1. Zr₂PtPd₃Si₄ (space group P4̄m2): AM05 mean atomic volume 15.7 Å^3/atom
2. C₄H₁₂F₄O₂Te₂Ge₂ (space group P1̄), at 4.5 GPa: r²SCAN+rVV10 mean atomic volume 9.8 Å^3/atom
3. Mn₂SnGe (space group I4mm), +1% biaxial strain in the (001) plane: hybrid DFT (HSE06) mean atomic volume 14.9 Å^3/atom
4. Si₃Ge₅ (space group R3m), +3% biaxial strain in the (0001) plane: MACE-MPA-0 (machine-learned potential) mean atomic volume 23.2 Å^3/atom
5. BeSnPAs (space group Cc): PET-OMAD-S (machine-learned potential) mean atomic volume 20.7 Å^3/atom
6. La₂Cu₂AlInGa₄ (space group Pmm2), -1.5% biaxial strain in the (100) plane: mBEEF mean atomic volume 19.3 Å^3/atom
7. CrAg₃ (space group Pm3̄m): DFT (LDA) mean atomic volume 15.8 Å^3/atom
8. Pb₃ZnS₂Se₂ (space group R3m): DFT (r2SCAN) mean atomic volume 25.9 Å^3/atom
9. BaPd₃Ge (space group I4mm): DFT (PBEsol) mean atomic volume 20.1 Å^3/atom
10. CsMg3ZnPAs2 (space group Pmm2): DFT (PBEsol) mean atomic volume 24.6 Å^3/atom
11. TaNb₅C₆ (space group R32), -1% biaxial strain in the (0001) plane: DFT (r2SCAN) mean atomic volume 12.9 Å^3/atom
12. CoPd₃ (space group R3̄m), at 15 GPa: PET-OMat-S (machine-learned potential) mean atomic volume 13.3 Å^3/atom
13. SnPtS₄ (space group Imma): DFT (r2SCAN) mean atomic volume 22.2 Å^3/atom
14. Ti₉Al₃CN₂ (space group P3̄m1): hybrid DFT (HSE06) mean atomic volume 13.9 Å^3/atom
15. copper monoxide (space group P3m1): DFT (PBEsol) mean atomic volume 11.1 Å^3/atom; vs experiment: CuO (C2/c): volume 9.85 Å³/atom (diffraction)
16. Ni4Pt3 (space group Imm2): PET-OMat-S (machine-learned potential) mean atomic volume 13.0 Å^3/atom
17. Hf5PbSe8 (space group C2/m), +1% biaxial strain in the (100) plane: r²SCAN+rVV10 mean atomic volume 23.4 Å^3/atom
18. Er₃GaO (space group Pm3̄m): DFT (r2SCAN) mean atomic volume 20.3 Å^3/atom
19. YMn₂SnSi (space group I4mm), -1% uniaxial strain along [110]: DFT (PBEsol) mean atomic volume 17.3 Å^3/atom
20. MnO₃Cl (space group Cmc2₁), at 6 GPa: DFT (LDA) mean atomic volume 12.4 Å^3/atom
21. zinc-blende magnesium selenide (space group F4̄3m): DFT (r2SCAN) mean atomic volume 26.3 Å^3/atom
22. Ag₂GeSiTe₄ (space group Fmm2): MACE-MPA-0 (machine-learned potential) mean atomic volume 32.5 Å^3/atom
23. PtSn4 (space group P3121): BEEF-vdW mean atomic volume 25.7 Å^3/atom; vs experiment: PtSn4 (Ccce): volume 23.39 Å³/atom (diffraction)
24. LaPtPdIn2 (space group P4/nmm): DFT (PBEsol) mean atomic volume 22.0 Å^3/atom
25. SrSn₂Se₃ (space group Immm), -1.2% uniaxial strain along [010]: hybrid DFT (HSE06) mean atomic volume 28.4 Å^3/atom
26. V₃SnGe₅ (space group C2): hybrid DFT (HSE06) mean atomic volume 15.0 Å^3/atom
27. Co2Pt2PdNi (space group P4mm), +0.75% biaxial strain in the (001) plane: MACE-MPA-0 (machine-learned potential) mean atomic volume 13.5 Å^3/atom
28. indium monobismuthide (space group I4/m): PET-OMAD-S (machine-learned potential) mean atomic volume 29.3 Å^3/atom; vs experiment: InBi (P4/nmm): volume 29.88 Å³/atom (diffraction)
29. MgLi₂SiS₄ (space group I4̄2m): hybrid DFT (HSE06) mean atomic volume 19.9 Å^3/atom
30. IrPd₅Ni₆ (space group Pmm2): MACE-MPA-0 (machine-learned potential) mean atomic volume 13.2 Å^3/atom
31. Mn₅Ga₂Ge (space group I4̄m2), +1% biaxial strain in the (001) plane: hybrid DFT (HSE06) (remark: not the ground state) mean atomic volume 16.7 Å^3/atom
32. Pb₄Sn₂Se₅Te (space group P3m1), at 6 GPa: CAM-B3LYP+SOC mean atomic volume 27.8 Å^3/atom